Calculated properties

| Crystal | Space group | System | Theory | Remark | Result | experimental value |
|---|---|---|---|---|---|---|
| hexagonal Ga₂InHg₃C₃ | P-62m | - | PET-MAD-S 1.6 (machine-learned potential) | - | E_form 0.7 eV atom⁻¹ | - |
| orthorhombic Al₂GaSb₂As | Imm2 | (001)-plane biaxial strain: +0.5% | HSE06@PBE | - | calculated energy band gap 1.1 eV | - |
| Zr₂Se₃S | - | nanosheet, in-plane strain: +3%, biaxial | DFT-PBE | - | m_e* 0.46 m0 | - |
| rhombohedral ZnHgSe₂ | R3m | (0001)-plane biaxial strain: +2% | PET-OMat-S (machine-learned potential) | without LO-TO splitting | ω_max(Γ) 193 cm-1 | - |
| tetragonal ReMo₃ | P4/mmm | - | DFT-PBEsol | - | cell volume per atom 15 Å³ per atom | - |
| tetragonal Ti₂CaBaO₆ | P4/mmm | P4/mmm atomic arrangement with 33% mixed pairs | PBE0 | doubtful: it includes the strain energy of another functional's geometry | total-energy difference E − E(ordered Fm-3m) -18.77 meV per atom | - |
| Hf3S2Se3Te | P3m1 | +1.2% biaxial strain in the (0001) plane | r2SCAN+D3(BJ) | - | a 3.776 Å; c-axis length 18.52 Å; density 7.000 g cm⁻³; ⟨d_NN⟩ 2.639 Å; min. S–1NN distance 2.556 Å; distance from S to its farthest first-shell neighbor 2.559 Å | - |
| trigonal TiNbSe₂Te₂ | P3m1 | - | DFT (LDA) | - | near-Fermi-level density of states (DOS, window half-width ≈ 0.2 eV) 0.800 states/eV per atom | - |
| Y4Pd4InBi | P4/m | on the lattice of Y4Pd4AlBi | WC | - | near-Fermi-level density of states (DOS, window half-width ≈ 0.2 eV) 0.592 states/eV per atom | - |
| Pd | - | - | DFT-r2SCAN | - | cell volume per atom 15 Å³ per atom | volume = 14.71 Å³/atom (diffraction) |
| orthorhombic Zr₂BiLiSe₆ | Pmm2 | under an applied pressure of 1.5 GPa | DFT-PBEsol | - | cell volume per atom 27 Å³ per atom | - |
| orthorhombic HgCuAgI₄ | P222 | - | PBE+D3 | - | calculated minimum vertical band gap 0.648 eV | - |
| hexagonal AlAg | P-6m2 | (0001)-plane biaxial strain: -2% | DFT-PBE | - | near-Fermi-level density of states (DOS, window half-width ≈ 0.2 eV) 0.236 states/eV per atom; average Fermi velocity 9.889 10⁵ m/s | - |
| HfZrS2Se2 | P3m1 | +2.4% biaxial strain in the (0001) plane | PBE+D3(BJ) | - | m_e* 0.63 m0 | - |
| Nb2O5 | Cmmm | -1.2% uniaxial strain along [100] | WC | - | cell volume per atom 14 Å³ per atom | unstrained Nb2O5 (C2/c): volume = 11.91 Å³/atom (diffraction) |
| trigonal ZnCd₂MgS₄ | P3m1 | ε_[1-100] = +1%, uniaxial | HSE06@PBE | - | calculated energy band gap 2.4 eV | - |